With GGA-PBEsol, we obtain for aluminum orthotantalate [Cmc2₁] (sheared by +6.75% between the [001] and [010] axes) an energy relative to the unstrained cell of 16.48 meV/atom and a shear stress of 6.491 GPa. Calculations on Cd₂SeTe [R3m] (biaxially strained by +1.5% in the (0001) plane) with bond-order (force field) yield a volume of 31.2 Å³/atom. With DFT-LDA, we obtain for In₄TeSeS₂ [P3m1] (remark: doubtful: the gap is so narrow that the bands may be inverted) a hole mass (harmonic mean over directions) of 0.134 m_e. Calculations on Fe3Ni2 [P4/mmm] (+2.4% biaxial strain in the (001) plane) with GGA-PBE yield a volume of 11.6 Å³/atom. Calculations on BiSn [Fm3̄m] (under uniaxial strain of +2% in the [110] direction, other dimensions fixed) with PET-OMAD-S (machine-learned potential) yield an energy relative to the unstrained cell of 2.586 meV/atom and a uniaxial stress, positive in tension of 1.307 GPa. Calculations on ScIn₃N₄ [Pm3̄m] (-4.5% biaxial strain in (001), no Poisson relaxation) with GGA-PBE yield an energy relative to the unstrained cell of 70.92 meV/atom and a mean in-plane stress, positive in tension of -22.62 GPa. Calculations on Y₄MgZnS₈ [F4̄3m] (0.5 GPa) with GGA-PBE yield a volume of 24.2 Å³/atom. With SevenNet-l3i5 (machine-learned potential), we obtain for Nb₂WTiO₈ [Pm] a volume of 12.0 Å³/atom. With GGA-PBE, we obtain for L12 Fe₃Ge an elastic Debye temperature of 421.4 K. Calculations on HfTaC₂ [R3m] with PET-OMAD-S (machine-learned potential) yield a shear modulus (Hill average) of 60.26 GPa, a Young's modulus (Hill average) of 163.4 GPa, an elastic constant C11 of 278.9 GPa, an elastic constant C12 of 149.9 GPa, an elastic constant C13 of 139.7 GPa and an elastic constant C33 of 288.9 GPa. When HfTaC2 (alloy, Fm-3m) is measured, the Young's modulus is 559.3 GPa. With r²SCAN, we obtain for MgZnO₂ [P3m1] a static dielectric constant of 7.2. With HSE06@PBE, we obtain for wurtzite aluminium antimonide (-0.75% uniaxial deformation along [0001]) a theoretical band gap of 1.53 eV. As measured, unstrained AlSb (F-43m) has a band gap of 1.62 eV (300 K). Calculations on Cs2S3 [Cmc21] with PBE+D4 yield a theoretical smallest direct gap of 1.319 eV. Calculations on Hg₃S₂Se [P3̄m1] with r²SCAN (remark: doubtful: it includes the strain energy of another functional's geometry) yield a formation energy of -0.05 eV/atom. Calculations on L10 NiFe [P4/mmm] with GGA-PBEsol yield a net magnetic moment of 1.58 μB/atom. In the lab, Fe0.5Ni0.5 (alloy, Fm-3m) shows a saturation moment per atom of 1.56 μB (single crystal, 300 K, disordered, volume magnetization). With PBE+D3, we obtain for SnSiO₄ [Cmmm] (+3% biaxial strain in (001), no Poisson relaxation) an energy relative to the unstrained cell of 24.04 meV/atom and a mean in-plane stress, positive in tension of 11.51 GPa. Calculations on IrCo2Pt [I-4m2] (+1% biaxial strain in the (100) plane) with GGA-PBEsol yield a net magnetic moment of 0.78 μB/atom. Calculations on HfZrSe₂Te₂ [P2/m] (-1.2% uniaxial deformation along [001]) with rVV10 yield a volume of 28.7 Å³/atom. With LAK, we obtain for HfMo₃N₄ [P2/m] (biaxially strained by -3% in the (001) plane) a density of states within about 0.2 eV of the Fermi level of 0.418 states/eV per atom. Calculations on Pb3HfTi2O9 [P-3m1] with GGA-PBEsol yield a mean electron effective mass of 0.66 m_e. With GGA-PBE, we obtain for ditantalum pentoxide [Pmmn] (-1.5% uniaxial deformation along [010]) a longest distance from Ta to its first shell of neighbours of 2.192 Å and a mean transverse strain of 0.514 %. Calculations on In₂SbBi [P4̄m2] with GGA-PBE yield a volume of 38.4 Å³/atom. With GGA-PBE, we obtain for InGaAl₃As₅ [R3m] (biaxially strained by -0.75% in the (0001) plane) a volume of 24.4 Å³/atom. Calculations on Ge3N4 [I-43d] with GGA-PBEsol yield a static dielectric constant of 12.3. In the lab, Ge3N4 (phase not stated) shows a static permittivity of 6.5 (film). With GGA-PBEsol, we obtain for SiAl [Cmmm] a volume of 15.4 Å³/atom. With DFT-LDA, we obtain for SiGeO₄ [P4̄2₁m] (remark: doubtful: it includes the strain energy of another functional's geometry) a formation energy of -2.52 eV/atom. With GW (G₀W₀@PBEsol), we obtain for zinc-blende AlAs [F-43m] (+1.6% biaxial strain in the (110) plane, other dimensions held) a theoretical smallest direct gap of 2.561 eV. In experiments on unstrained AlAs (zincblende, F-43m), the smallest direct gap is 3.02 eV (300 K, earlier measurement quoted from literature). Calculations on Cd4Te3Se [P-43m] (+3% biaxial strain in the (111) plane) with Stillinger-Weber (force field) yield a volume of 33.6 Å³/atom. Calculations on HgCdSb [F-43m] (on the lattice of AgCdSb) with MS2 yield a density of states within about 0.2 eV of the Fermi level of 0.466 states/eV per atom and a mean Fermi velocity of 9.694 10⁵ m/s. With GGA-PBEsol, we obtain for B2AlP3 [Imm2] (remark: doubtful: the gap is so narrow that the bands may be inverted) a hole mass (harmonic mean over directions) of 0.322 m_e. With revPBE, we obtain for Sn2GeSiO8 [Cmm2] a hole mass (harmonic mean over directions) of 1.648 m_e. With SevenNet-l3i5 (machine-learned potential), we obtain for NaBiF₂Cl₂ [P4mm] a volume of 18.0 Å³/atom.